- Nb1 Sc2 Zn1 (P4/mmm), -2.4% biaxial strain in the (100) plane: PET-OMat-S (machine-learned potential) V/N 19.2 Å^3/atom
- FrRbK2OI2 (I4mm): r2SCAN+D3(BJ)-ATM V/N 38.8 Å^3/atom
- Ca1 Cu4 P2 (R-3m): PET-OMAD-S (machine-learned potential) V/N 14.3 Å^3/atom
- anti-ReO3 Cu3N, +1.5% biaxial strain in the (001) plane: HISS V/N 14.1 Å^3/atom; vs experimental value: unstrained Cu3N (Pm-3m): volume 13.87 Å³/atom (diffraction)
- wurtzite AlP (P63mc), -1% biaxial strain in the (0001) plane: LDA V/N 19.7 Å^3/atom
- ordered MgS0.5Te0.5 (P3m1), at 1 GPa: GGA-PBEsol V/N 26.9 Å^3/atom
- CsRbLi2TiSe4 (P2): r²SCAN V/N 29.9 Å^3/atom
- ordered InP0.4As0.4Sb0.2 (Cm): GGA-PBEsol V/N 28.2 Å^3/atom
- Ca1 N1 Rh1 (P4_2/mmc): PET-MAD-S 1.6 (machine-learned potential) V/N 15.7 Å^3/atom
- KAlSiO4 (I-4): r2SCAN+D4 V/N 15.2 Å^3/atom; vs experimental value: KAlSiO4 (P63): volume 14.35 Å³/atom (diffraction)
- Ga2 Pd2 Sc1 (P-3m1): r²SCAN V/N 17.5 Å^3/atom
- Co1 Ga4 Ge4 Ni3 (I-42m): r²SCAN V/N 14.4 Å^3/atom
- MoW3O12 (Pm), -0.8% biaxial strain in the (001) plane: HSE V/N 13.8 Å^3/atom
- In3BSb4 (I-42m): GGA-PBEsol V/N 29.5 Å^3/atom
- Pd1 Ta3 (Pm-3n): vdW-DF-C09 V/N 16.9 Å^3/atom
- Ge1 I1 O6 Rb1 (P312): GGA-PBEsol V/N 15.7 Å^3/atom
- Au2 Bi2 Si1 (P2_1/m): GGA-PBEsol V/N 24.1 Å^3/atom
- As2 Bi1 Cd2 Sb1 Sn2 (C2), +2.4% uniaxial strain along [100]: GGA-PBEsol V/N 31.8 Å^3/atom
- Ca2InO3Cl (P4/nmm): r2SCAN+D3(BJ) V/N 15.9 Å^3/atom
- Br2 Sn1 (C2/m): vdW-DF-cx V/N 30.9 Å^3/atom
- Nb1 Pt1 Rh1 Zn1 (I-4m2): LDA V/N 14.5 Å^3/atom
- Al1 Ge1 Te3 (P-31m): rVV10 V/N 30.8 Å^3/atom
- Pt2 Se5 Te1 Ti1 (Cm), at 3 GPa: BEEF-vdW V/N 22.7 Å^3/atom
- Ag2 Al1 Ba1 (R-3m): LDA V/N 25.0 Å^3/atom
- Cu2 Se1 Sn1 Te3 Zn1 (Cm): HSE V/N 27.5 Å^3/atom
- TiAgCu4 (F-43m): r²SCAN V/N 13.2 Å^3/atom
- rock-salt BAs: r²SCAN V/N 12.2 Å^3/atom; vs experimental value: BAs (F-43m): volume 13.63 Å³/atom (diffraction)
- W2Ru3Al (P4/mmm): r²SCAN V/N 14.3 Å^3/atom
- ZrScFePd (I4/mmm): HSE (remark: doubtful) V/N 17.9 Å^3/atom
- Al1 B1 P2 (P-4m2), -1% biaxial strain in the (001) plane: PET-OMAD-S (machine-learned potential) V/N 15.5 Å^3/atom
- Mo4 Nb3 W1 (P4/mmm): HISS V/N 16.2 Å^3/atom
- rucklidgeite (PbBi2Te4) (R-3m): LDA V/N 32.9 Å^3/atom